HISS run on tetragonal HgCuAgGeSe4 (I-4), +1% biaxial strain in the (100) plane finished: computed Eg^dir = 0.900 eV, strain-induced change in total energy = 1.099 meV/atom, average in-plane stress (tensile positive) = 0.672 GPa
HSE06 run on hexagonal MoMgN2 (P63/mmc) finished: computed Eg^dir = 2.413 eV
CAM-B3LYP run on tetragonal AgScSr2O4 (P4/mmm), on the lattice of Ba2ScAgO4 finished: computed Eg^dir = 6.330 eV
Hartree-Fock run on rhombohedral ordered Mg0.2Cd0.2Zn0.6S (R3m), +1% biaxial strain in the (0001) plane finished: computed Eg^dir = 9.466 eV
HSE06 run on tetragonal Li4OBrI (I4mm) finished: computed Eg^dir = 5.600 eV
mBJ run on monoclinic TiSnO3 (P21/m), +1.2% biaxial strain in the (010) plane finished: computed Eg^dir = 2.454 eV
DD-r²SCANH run on Be2CdHgTe4 (I-4) finished: computed Eg^dir = 2.128 eV
HSE06 run on elpasolite InNaCs2Cl6 finished: computed Eg^dir = 4.539 eV; vs observed: optical gap = 4.9 eV (powder, UV-vis absorption)
GLLB-SC run on orthorhombic Ge2N2O (Cmc21), -0.8% biaxial strain in the (001) plane finished: computed Eg^dir = 5.067 eV
DD-RSH-CAM run on trigonal NaRbTeCl6 (P312), -3.6% uniaxial strain along [1-100], other dimensions held finished: computed Eg^dir = 5.433 eV
HISS run on rhombohedral ordered Mg0.2Hg0.8Te (R3m), on the lattice of CdHg4Te5 finished: computed Eg^dir = 0.599 eV
PBEsol+D3 run on monoclinic ordered CsCuTe0.75Se0.25 (Cm), -4.5% uniaxial strain along [100] finished: computed Eg^dir = 1.611 eV